DFT results

[HSE] cubic AlRb2BO4 [F-43m, #216]: theoretical band gap = 6.45 eV
[r2SCAN+rVV10] monoclinic UB2O6 [C2, #5]: theoretical band gap = 2.77 eV
[optB86b-vdW] monoclinic Bi2ClF5 [Cm, #8]: theoretical band gap = 4.22 eV
[r²SCAN] TlNbSBr4 [C2]: theoretical band gap = 1.99 eV
[r²SCAN] monoclinic NbTa2N5 [C2/m, #12]: theoretical band gap = 0.31 eV
[an optimally tuned hybrid with spin-orbit coupling] β-Mg3As2 [P-3m1, #164]: theoretical band gap = 1.68 eV; vs lab value: Mg3As2 (cubic, Ia-3): band gap 2.6 eV
[HSE] tetragonal PdMgF4 [I-4, #82]: theoretical band gap = 2.99 eV
[r²SCAN] Mo11Rh [Immm]: theoretical band gap = 0.00 eV
[HSE] Si3H [P-3m1]: theoretical band gap = 1.43 eV
[G0W0 with spin-orbit coupling] orthorhombic GaTlS3 [Cmc21, #36]: theoretical band gap = 1.43 eV
[HSE] orthorhombic Ga2AsSeBr [Pmn21, #31]: theoretical band gap = 2.10 eV
[G0W0 with spin-orbit coupling] rhombohedral GaSi3P [R3m, #160]: theoretical band gap = 1.38 eV
[r2SCAN+rVV10] LiHgSI [Pna21]: theoretical band gap = 2.88 eV
[HSE] monoclinic Li3SiB3O8 [P2, #3]: theoretical band gap = 8.36 eV
[r2SCAN+rVV10] rhombohedral LaTlTe2 [R-3m, #166]: theoretical band gap = 1.20 eV
[HSE] trigonal ULi2F6 [P31m, #157]: theoretical band gap = 3.55 eV
[HSE] monoclinic KSbCl2F2 [C2/c, #15]: theoretical band gap = 4.70 eV
[HSE] rhombohedral SmNaSe2 [R3m, #160] (remark: 4f levels left out): theoretical band gap = 2.54 eV
[HSE] monoclinic Cs2S3O6 [C2/c, #15]: theoretical band gap = 5.48 eV
[GGA-PBEsol] hexagonal PtSr2SiC6 [P-6m2, #187]: theoretical band gap = 0.00 eV
[HSE] La4O5Te [P-3m1]: theoretical band gap = 1.99 eV
[HSE] PbFCl-type LaSeF [P4/nmm]: theoretical band gap = 1.99 eV; vs lab value: band gap 2.3 eV (powder, diffuse reflectance)
[an optimally tuned hybrid with spin-orbit coupling] In2SeS2 [I41md]: theoretical band gap = 3.39 eV
[HSE] orthorhombic BiCs2Br5 [Pnma, #62]: theoretical band gap = 3.88 eV